RuSe2 (space group Pnnm) / GW (G0W0@PBEsol) / computed E$_{g}$ (direct) 1.089 eV
AlCu$_{2}$GaO$_{4}$ (space group P$\bar{3}$m1) / PBE0 / computed E$_{g}$ (direct) 4.598 eV
Ge$_{2}$MgN$_{4}$Pb (space group Cm), 8 GPa / GGA-PBEsol / computed E$_{g}$ (direct) 1.291 eV
InN$_{3}$ScY (space group P3m1), (10$\bar{1}$0) biaxial strain, ε = +0.8% / PBE0 / computed E$_{g}$ (direct) 3.863 eV
Al$_{2}$BaO$_{6}$Zr (space group R32), 1.5 GPa / HSE06@PBE / computed E$_{g}$ (direct) 5.077 eV
TaVMoO8 (space group Cm), -4.5% biaxial strain in the (100) plane / GGA-PBEsol / computed E$_{g}$ (direct) 1.658 eV
AlBNP (space group P-6m2) / HSE06 / computed E$_{g}$ (direct) 0.803 eV
GaIn$_{2}$N$_{4}$Sc (space group P$\bar{4}$2m) / PBEsol0 / computed E$_{g}$ (direct) 3.071 eV
anti-Ruddlesden-Popper Sr4P2O (space group I4/mmm) / GGA-PBE / computed E$_{g}$ (direct) 1.329 eV
AsGa$_{2}$In$_{2}$P$_{3}$ (space group R3m), +2% uniaxial deformation along [0001] / HSE06 / computed E$_{g}$ (direct) 0.867 eV
t-HfO$_{2}$, (001) biaxial strain, ε = -2.4% / HSE06@PBE / computed E$_{g}$ (direct) 6.579 eV [measured: unstrained HfO2 (phase not stated): smallest direct gap 5.9 eV]
O$_{8}$Si$_{3}$Zr (space group C2/m) / HSEsol / computed E$_{g}$ (direct) 4.727 eV
AsI$_{2}$KSr$_{2}$ (space group P$\bar{6}$m2), lattice parameters set to RbSr$_{2}$AsI$_{2}$ values / HSE06@PBE / computed E$_{g}$ (direct) 1.574 eV
N$_{2}$SiZn (space group R3m), (0001) biaxial strain, ε = -1% / HSE06@PBE / computed E$_{g}$ (direct) 2.130 eV
CuAu-ordered AlAs$_{2}$Ga, +1% uniaxial deformation along [001] / PBE+D3(BJ) / computed E$_{g}$ (direct) 0.990 eV
In$_{4}$SSe$_{3}$ (space group P3m1), +1% uniaxial deformation along [1$\bar{1}$00] / HSE06@PBE / computed E$_{g}$ (direct) 0.946 eV
Cl$_{4}$CsIn (space group P4$_{2}$/nmc), 2 GPa / HSE06 / computed E$_{g}$ (direct) 5.123 eV
Br$_{6}$Cs$_{2}$Se (space group Fm$\bar{3}$m) / LDA / computed E$_{g}$ (direct) 1.971 eV
GeMg$_{2}$O$_{6}$Sn (space group R3) / HSE06 / computed E$_{g}$ (direct) 4.764 eV
α-O$_{5}$V$_{2}$ (space group Pmmn), (100) biaxial strain, ε = +3% / r²SCAN / computed E$_{g}$ (direct) 2.505 eV [measured: unstrained O5V2 (Pmmn): smallest direct gap 2.3 eV (powder, diffuse reflectance)]
SZn (space group P3m1), -3.6% uniaxial deformation along [0001] / revTPSS / computed E$_{g}$ (direct) 2.275 eV [measured: unstrained SZn (zincblende, F-43m): band gap 3.54 eV (300 K, direct)]
GeN$_{8}$Si$_{5}$ (space group Pm), uniaxial strain ∥ [001]: -2.25%, transverse dimensions constant / GGA-PBE / computed E$_{g}$ (direct) 4.231 eV
HfSiO4 (space group C2), at 3 GPa / HSE06 / computed E$_{g}$ (direct) 7.052 eV
half-Heusler GePtZr, lattice parameters set to TiPtGe values / HSEsol / computed E$_{g}$ (direct) 2.556 eV
CaO$_{2}$Zn (space group P3m1) / HSE06@PBE / computed E$_{g}$ (direct) 3.320 eV
Ga$_{2}$SeTe (space group P$\bar{6}$m2), (0001) biaxial strain, ε = -1.2% / LDA / computed E$_{g}$ (direct) 0.194 eV [measured: GaTe0.5Se0.5 (alloy, monoclinic, C2/m): band gap 1.8 eV (nanostructure, photoluminescence)]
HfO$_{4}$Sn (space group P$\bar{4}$m2) / vdW-DF-cx / computed E$_{g}$ (direct) 1.954 eV
IIn$_{3}$O$_{4}$ (space group P4/mmm) / r²SCAN / computed E$_{g}$ (direct) 0.583 eV
ScPbPI2 (space group P-6m2), in the unit cell of YPbPI2 / rVV10 / computed E$_{g}$ (direct) 0.870 eV
HfIn$_{2}$MgO$_{6}$ (space group P$\bar{3}$m1) / GW (G0W0@PBEsol) / computed E$_{g}$ (direct) 2.812 eV
Al$_{2}$AsP (space group P3m1), (0001) biaxial strain, ε = +1.5% / HSE06@PBE / computed E$_{g}$ (direct) 2.774 eV
WMoO6 (space group P21/m) / rev-vdW-DF2 / computed E$_{g}$ (direct) 1.970 eV